First-principles data

| formula | space group | system | lab value | functional | remark | result |
|---|---|---|---|---|---|---|
| lithium fluoride | - | +1% (111) biaxial strain, out-of-plane dimension fixed | unstrained LiF (Fm-3m): band gap = 13.7 eV (single crystal, direct) | PBEsol+D3(BJ) | - | calculated smallest direct gap 8.873 eV |
| α-quartz silica | P3_121 | at a pressure of 2 GPa | SiO2 (P3121) at ambient pressure: volume = 12.58 Å³/atom (diffraction) | LAK | - | volume per atom 12.0 Å³ per atom |
| ordered Ga0.5Al0.5P | P-4m2 | - | - | PET-OMat-S (machine-learned potential) | - | average lattice thermal conductivity at room temperature 43.88 W/m-K; in-plane (⊥ c) lattice thermal conductivity at room temperature 47.88 W/m-K; lattice thermal conductivity parallel to c (300 K) 35.89 W/m-K; directionally averaged lattice thermal conductivity at room temperature without isotope scattering 45.07 W/m-K |
| HfVNb2N4 | P-6m2 | - | - | r²SCAN | - | ΔEf -1.36 eV per atom |
| ZnLa | Pm-3m | at a pressure of 2 GPa | - | PBEsol | without LO-TO splitting | highest optical phonon frequency at Γ 131 cm^-1 |
| FeVSb | F-43m | - | a = 5.826 Å (polycrystal, 300 K, powder XRD) | PBEsol | - | density ρ 8.102 g/cm3; average nearest-neighbor distance 2.478 Å; a 5.722 Å; V-site bond length averaged over the 4 nearest neighbours 2.478 Å |
| RbO3Cl | R3m | - | - | HSE06@PBE | - | calculated smallest direct gap 6.781 eV |
| AlInO3 | R3m | +2.4% (0001) biaxial strain, out-of-plane dimension fixed | - | PW91 | - | effective mass of electrons 0.22 m_0 |
| tetragonal PbTiO3 | P4mm | +0.8% biaxial strain in the (001) plane | - | TASK | - | calculated band gap 2.50 eV |
| SrCa3 | Pm-3m | - | - | PBEsol | - | shear modulus (VRH average) 7.44 GPa; Young's modulus E in the Hill approximation 19.34 GPa; maximum zone-centre vibrational frequency of the computational cell 154.4 cm^-1; mixing enthalpy (reference states: Ca and Sr, both in space group Fm-3m) 12.55 meV/atom; Poisson's ratio (Voigt–Reuss–Hill average) 0.300; longitudinal wave speed cL in a polycrystal 3.609 km s⁻¹ |
| wurtzite cadmium selenide | - | at a pressure of 1 GPa | CdSe (P63mc) at ambient pressure: band gap = 1.73 eV (bulk) | PBE | - | calculated band gap 0.69 eV |
| VZrC2 | R3m | with the lattice vectors of ZrSiC2 | - | r²SCAN | - | near-Fermi-level density of states (DOS, window half-width ≈ 0.2 eV) 0.538 states/eV per atom; mean carrier speed at the Fermi energy 2.981 10⁵ m/s |
| ordered Mg0.5Cd0.5Se | R-3m | with the lattice vectors of MgZnSe2 | - | PBEsol | - | average nearest-neighbor distance 2.663 Å; Cd-site bond length averaged over the 6 nearest neighbours 2.723 Å |
| Sn2PdAg | P-3m1 | with the lattice vectors of AgCuSn2 | - | r²SCAN | - | near-Fermi-level density of states (DOS, window half-width ≈ 0.2 eV) 0.359 states/eV per atom; mean carrier speed at the Fermi energy 9.960 10⁵ m/s; free-carrier plasma energy averaged over all directions 7.107 eV; basal-plane Drude plasma energy ħω_p 7.688 eV; free-carrier plasma energy in the c direction 5.772 eV; ρ × λ (directional average) 10.87 10⁻¹⁶ Ω m² |
| rocksalt lead selenide | Fm-3m | at a pressure of 2 GPa | PbSe (Fm-3m) at ambient pressure: volume = 28.67 Å³/atom (298 K, diffraction) | PBE | - | volume per atom 28.8 Å³ per atom |
| zincblende zinc sulphide | - | - | band gap = 3.6 eV (β, 0 K) | PW91 | - | calculated smallest direct gap 2.160 eV |